When the (11-20) ordered AlP0.5As0.5 surface (R3m, rhombohedral) (3.9 Å film) is calculated with DFT (PBE), the VBM depth below vacuum is 6.02 eV. When a sheet of PbSnO2 (P4/nmm) (4 layers) is calculated with PBE0@PBE, the VBM depth below vacuum is 4.17 eV. When the (11-20) surface of CaInAlO4 (R3m) (5.1 Å film) is calculated with DFT (PBEsol), the VBM depth below vacuum is 5.12 eV. When the (010) surface of In2AlPAs2 (Imm2) (12.5 Å film) is calculated with DFT (r2SCAN), the VBM depth below vacuum is 5.20 eV. When the (100) surface of rutile TiO2 (P42/mnm) (6.9 Å film) is calculated with hybrid DFT (HSE06), the VBM depth below vacuum is 8.87 eV. When TiO2 (P42/mnm) is measured, the ionisation energy is 8 eV ((110) face). We ran hybrid DFT (HSE06) on the (110) surface of chalcopyrite LiInTe2 (I-42d) (6.9 Å film) and found that its VBM depth below vacuum is 6.03 eV. We ran revPBE on a (110) film of cadmium germanium arsenide (CdGeAs2) (about 8 Å thick (on the ordered crystal's own axes)) and found that its VBM depth below vacuum is 4.86 eV. When the (11-20) hexagonal-diamond germanium surface (P6_3/mmc, hexagonal) (4.1 Å film, hydrogen-capped) is calculated with SCAN, the VBM depth below vacuum is 5.58 eV. When the (0001) surface of quartz (silica) (P3_221, trigonal) (5.5 Å film) is calculated with HSE06@PBE, the VBM depth below vacuum is 9.61 eV. In experiments on SiO2 (amorphous), the ionisation energy is 9.4 eV. When a (110) film of silver gallium sulfide (AgGaS2) (about 8 Å thick (on the ordered crystal's own axes)) is calculated with DFT (PBE), the VBM depth below vacuum is 5.96 eV. When a sheet of ordered W0.5Mo0.5S2 (C2/m, monoclinic) (2 layers) is calculated with PBE0@PBE, the VBM depth below vacuum is 5.94 eV. When a sheet of BiSb3Te6 (Pm, monoclinic) (1 layer) is calculated with PBE+D3(BJ), the VBM depth below vacuum is 5.01 eV. When a sheet of lead bromide (PbBr2) (Pnma, orthorhombic) (1 layer) is calculated with DFT (LDA), the VBM depth below vacuum is 7.23 eV. When the (11-20) ordered AlP0.2As0.6Sb0.2 surface (R3m, rhombohedral) (6.1 Å film) is calculated with PBE+D3(BJ), the VBM depth below vacuum is 5.13 eV. We ran DFT (PBEsol) on the (100) surface of zirconia (ZrO2) (Pca2_1, orthorhombic) (5.3 Å film) (remark: doubtful: a label or description may not fit the structure that was computed) and found that its VBM depth below vacuum is 7.37 eV. When a sheet of MoSSe (P-3m1, trigonal) (1 layer) is calculated with LDA+SOC (remark: doubtful), the VBM depth below vacuum is 5.43 eV. When a sheet of PbHgTe2 (R3m, rhombohedral) (1 layer) is calculated with PW91 (remark: doubtful), the VBM depth below vacuum is 5.25 eV. When the (001) β-stannous fluoride surface (P2_12_12_1, orthorhombic) (12.4 Å film) is calculated with HSE06@PBE (remark: doubtful: the cells may differ in a second way, such as a distortion that only some of them made, so their differences needn't come from the stated change), the VBM depth below vacuum is 6.32 eV. When a (110) film of Na2Te (about 8 Å thick, with Li for the outermost Na) is calculated with PBE+D3(BJ), the VBM depth below vacuum is 4.99 eV. When a sheet of ordered W0.5Mo0.5STe (Cm, monoclinic) (2 layers) is calculated with HSE06@PBE, the VBM depth below vacuum is 5.14 eV. We ran HSE03 on the (11-20) wurtzite boron nitride surface (3.8 Å film) and found that its VBM depth below vacuum is 6.90 eV. We ran DFT (PBEsol) on the (100) In3PAsSb surface (Imm2, orthorhombic) (10.9 Å film) and found that its VBM depth below vacuum is 4.66 eV. We ran DFT (PBE) on a sheet of BiSbSeTe2 and found that its VBM depth below vacuum is 5.21 eV. When the (010) Ga5AlAs6 surface (Cm, monoclinic) (12.2 Å film) is calculated with HSE06@PBE, the VBM depth below vacuum is 5.35 eV. When the (11-20) wurtzite indium antimonide surface (7.0 Å film) is calculated with DFT (LDA), the VBM depth below vacuum is 5.09 eV. In experiments on InSb (F-43m), the ionisation energy is 4.77 eV (photothreshold). When a sheet of Pb3SO6 (P2_1/m, monoclinic) (2 layers) is calculated with optB88-vdW, the VBM depth below vacuum is 6.53 eV. We ran DFT (r2SCAN) on the (100) surface of InCl (Cmcm) (4.3 Å film) and found that its VBM depth below vacuum is 5.76 eV. When the (11-20) SnGe2S3 surface (P3m1, trigonal) (5.8 Å film) is calculated with LAK, the VBM depth below vacuum is 4.42 eV. We ran DFT (LDA) on the (11-20) Al2NP surface (P3m1, trigonal) (8.7 Å film) and found that its VBM depth below vacuum is 5.12 eV. We ran DFT (PBEsol) on the (10-10) surface of cinnabar (HgS) (P3221) (11.9 Å film) and found that its VBM depth below vacuum is 5.91 eV. In the lab, HgS (phase not stated) shows an ionisation energy of 5.9 eV (photoelectric threshold). When the (11-20) ferroelectric lithium niobate surface (7.6 Å film) is calculated with HSE06@PBE, the VBM depth below vacuum is 8.28 eV. When the (001) surface of galena (lead sulfide) (17.7 Å film) is calculated with DFT (PBE), the VBM depth below vacuum is 4.33 eV. In experiments on PbS (Fm-3m), the ionisation energy is 5 eV (photoemission threshold).